Q: What does B3LYP give for C15 Laves phase CeIr<sub>2</sub>?
A: The ΔH<sub>f</sub> is -1.0 eV atom⁻¹.

Experiment gives FeCl2 (R-3m) a formation enthalpy of -341.8 kJ/mol, or -1.181 eV/atom (298 K, review of thermochemical data).
Q: What does PET-OMATPES (a learned potential that was trained on r²SCAN), at its own relaxed structure and not DFT's give for lawrencite (ferrous chloride)?
A: The ΔH<sub>f</sub> is -1.1 eV atom⁻¹.

Experiment gives AlOCl (Pmmn) a formation enthalpy of -794.8 kJ/mol (powder, 298 K, solution calorimetry).
Q: What does LAK give for AlOCl (aluminum oxychloride) (space group Pmmn)?
A: The ΔH<sub>f</sub> is -2.6 eV atom⁻¹.

Task: estimate the B3LYP result for Rh<sub>3</sub>Ti (space group Pm-3m).
Answer: ΔH<sub>f</sub> -0.8 eV atom⁻¹